Calculated properties

- K2CdGeTe4 (I-42m): SCAN average electron effective mass 0.35 m0
- monoclinic CoPbCsH6 (Cm, no. 8): LDA (remark: doubtful) average electron effective mass 0.84 m0
- tetragonal PdCo2GeSi2 (P4/mmm, no. 123), at 3 GPa: PBEsol+SOC magnetic moment per atom 0.17 Bohr magnetons per atom
- Ga3Al5N8 (P1), P1 order with 58% unlike pairs: PBEsol configurational energy relative to the ordered Pm structure containing 50% unlike pairs -2.367 meV/atom
- CsKS (Pnma): DD-PBE0 calculated energy band gap 4.23 eV
- rhombohedral WHfAg2O6 (R3, no. 146): r2SCANh photon energy at which the absorption coefficient reaches 10 μm⁻¹ 3.615 eV, reflectance at 589 nm 15.71 %, refractive index n (λ = 589 nm) 2.313, extinction coefficient κ (λ = 589 nm) 0.000, refractive index n (λ = 193 nm) 2.226, extinction coefficient κ (λ = 193 nm) 0.902
- orthorhombic AlPt2Sc2 (Immm, no. 71): LDA formation energy from the elements -1.15 eV per atom
- W2Ir3Ru3 (P-3m1): PBEsol (remark: without LO-TO splitting) top zone-centre optical mode 269 cm-1
- tetragonal CClN (I4mm, no. 107), at 1.5 GPa: r2SCAN (remark: doubtful) hole effective mass (harmonic mean over directions) 1.414 m0
- orthorhombic Gd2B3C2 (Cmmm, no. 65), +0.75% uniaxial strain along [001]: PBEsol longest C–neighbour distance in the first coordination sphere 1.532 Å, average strain perpendicular to the loading direction -0.172 %
- GaAl5P4As2 (Cm), +2% biaxial strain in the (001) plane: HSE06@PBE calculated minimum direct energy gap 2.103 eV
- monoclinic magnesium metagermanate (P21/m, no. 11), at 2 GPa: rev-vdW-DF2 (remark: doubtful) hole effective mass (harmonic mean over directions) 4.159 m0
- rhombohedral ReSSe (R3m, no. 160): WC calculated energy band gap 0.00 eV; vs experiment: ReSSe (alloy, P-1): optical gap 1.39 eV (exciton peak in optical absorption)
- tetragonal CdCu2GeTe4 (I-4, no. 82): HSE06 (remark: doubtful: it includes the strain energy of another functional's geometry) formation energy from the elements -0.29 eV per atom
- monoclinic Ca2N2S (C2/c, no. 15), at 4 GPa: LDA density of electronic states g(E) within roughly 0.2 eV on either side of the Fermi level 0.498 states/eV per atom
- LaSmBiO2 (P4/mmm): MACE-MPA-0 (machine-learned potential) incompressibility 52 GPa